Crystal  Symmetry  System  Functional  Remark  Result  experiment
GaAl5Sb6  Pm, #6  -  PET-MAD-S 1.6+D3(BJ) (machine-learned potential)  -  ΔH_f -0.22 eV atom⁻¹  -
B2PN  -  ultrathin sheet, -1.6% uniaxial strain along a shortest lattice vector  HSE  -  electron affinity χ 2.73 eV  -
SbBiO4  Cmcm  -  PET-MAD-S 1.6 (machine-learned potential)  -  volume 13.7 Å³/atom  SbBiO4 (C2/c): volume 12.86 Å³/atom (293 K, diffraction)
Ba2ZrTiO6  P4/mmm, #123  +1.5% uniaxial strain along [110]  PET-OMat-S+D3(BJ) (machine-learned potential)  -  volume 14.0 Å³/atom  -
HfSn3O8  C222, #21  -  GGA-PBEsol  without LO-TO splitting  ω_max(Γ) 762 1/cm  -
Ba2ZrPbO6  P4/mmm  -  RPBE  doubtful  hole conductivity effective mass (directional harmonic mean) 1.543 m₀  -
Mg2Zn2STe3  Pmm2, #25  on the lattice of Mg2Cd2STe3  WC  -  calculated VBM–CBM gap 1.03 eV  -
MgZnO2  P3m1  +0.5% biaxial strain in the (0001) plane  GGA-PBEsol  -  volume 11.9 Å³/atom  -
Ta2Zr3C5  P-6m2, #187  -  revTPSS  doubtful: it includes the strain energy of another functional's geometry  ΔH_f -0.28 eV atom⁻¹  -
B6N5P  Cm, #8  -  GFN1-xTB (tight binding)  -  conduction-band effective mass 1.51 m₀  -
SnSi2O6  C222  -  GGA-PBEsol  -  density ρ 3.058 g cm⁻³; mean nearest-neighbour (NN) spacing 1.661 Å; lattice constant a 5.240 Å; unit-cell parameter b 9.543 Å; lattice constant c 5.883 Å; mean bond length between the Sn site and its 4 nearest neighbours 1.924 Å  -
Co4InBi  P-6m2  -  MACE-MPA-0 (machine-learned potential)  -  elastic constant C44 16.83 GPa; Poisson's ratio ν_H in the Hill approximation 0.378; isotropic aggregate V_P 3.894 km/s; polycrystalline shear wave velocity 1.726 km/s; Debye temperature derived from elastic moduli 237.5 K  -
TbPrCr7P4  Pmn21  -  GGA-PBE  -  lattice constant a 3.854 Å; unit-cell parameter b 9.465 Å; lattice constant c 10.66 Å  -
Sr2RuTiO6  I4/m, #87  -  GGA-PBE  -  D(E) averaged from about 0.2 eV below to about 0.2 eV above E_F 0.244 states/eV per atom; degree of spin polarisation around E_F -82.68 %; largest local spin magnetic moment μ_spin 1.063 Bohr magnetons  -
TiSSe  -  ultrathin sheet, +1.2% uniaxial strain in its plane, at right angles to a shortest lattice vector  GGA-PBEsol  -  D(E) averaged from about 0.2 eV below to about 0.2 eV above E_F 0.253 states/eV per atom; E(ε) − E(0) 0.926 meV/atom; 2D uniaxial stress σ (positive in tension) 0.839 N/m  -
Pb2LaIrO6  R-3, #148  -  GGA-PBE  -  ΔH_f -1.55 eV atom⁻¹  -
La2NbVO8  I-4, #82  -  SevenNet-0 (machine-learned potential)  -  lowest optical phonon frequency at Γ (imaginary shown as negative) 93.49 1/cm  -
Ge7C  P3m1, #156  -  PET-OMat-S (machine-learned potential)  -  lowest optical phonon frequency at Γ (imaginary shown as negative) 49.92 1/cm  -
NbMo  Cmmm, #65  +3% biaxial strain in the (100) plane  GGA-PBE  -  D(E) averaged from about 0.2 eV below to about 0.2 eV above E_F 0.719 states/eV per atom; avg. Fermi velocity v_F 6.613 10⁵ m/s; E(ε) − E(0) 35.77 meV/atom; half-trace of the in-plane stress tensor (compression negative) 10.65 GPa  -
rhombohedral gallium(III) fluoride  -  on the lattice of AlF3  GGA-PBEsol  -  highest Gamma-point phonon wavenumber of the calculated cell 689.8 1/cm  -
CrTiCN  Cm  at 4.5 GPa  GGA-PBEsol  -  net magnetic moment μ 0.00 μB/atom  -
ScFeTa2O8  Imm2  on the lattice of ScAlTa2O8  GGA-PBE  -  mean nearest-neighbour (NN) spacing 1.974 Å; mean bond length between the Fe site and its 6 nearest neighbours 2.026 Å  -
rhombohedral lithium metaniobate  R3c, #161  at 1.5 GPa  GGA-PBEsol  without LO-TO splitting  ω_max(Γ) 881 1/cm  LiNbO3 (R-3) at ambient pressure: highest zone-centre phonon 738 cm⁻¹ (powder, Raman scattering)
Pb3Se2Te  C2/m, #12  Immm order  r²SCAN  -  volume 31.3 Å³/atom  -